Task: estimate the the study of doping limits (r2SCAN+rVV10, against HSE06's band edges) result for tetragonal RbGaGe4Se10 (space group I-4).
Answer: p-type pinning energy relative to the VBM 0.95 eV, n-type doping limit below the conduction band minimum 0.86 eV and lower of the n-type and p-type doping limits 0.86 eV

Task: estimate the r²SCAN result for rhombohedral Sc2Mg2Zr2Nb4NiAl9 (space group R-3m).
Answer: bulk modulus B0 117 GPa

Task: estimate the r²SCAN result for monoclinic YbSnCl4 (space group P2/m).
Answer: ε∞ (r2SCAN) 4.90

Task: estimate the r2SCAN+U result for monoclinic CaNiP2O7 (space group P2_1/c) (remark: the magnetic order is undecided).
Answer: net magnetization 0.1 μ_B/atom

Task: estimate the HSE result for inverse spinel MgAl2O4 (space group P4_122).
Answer: calculated bandgap energy 7.1 eV

Q: What does r²SCAN give for monoclinic BaSnAs2 (space group C2/c) (non-spin-polarized)?
A: The crystal density is 5.27 g/cm3 and the atomization energy per atom is 3.52 eV/atom.

Q: What does HSE give for B20 PtAl?
A: The calculated bandgap energy is 0.0 eV.
Experiment gives PtAl (P213) a band gap of 0 eV (a metal, no gap).

Task: estimate the r2SCAN+rVV10 result for Tl2WO4 (space group C2221).
Answer: cell volume per atom 19 Å3/atom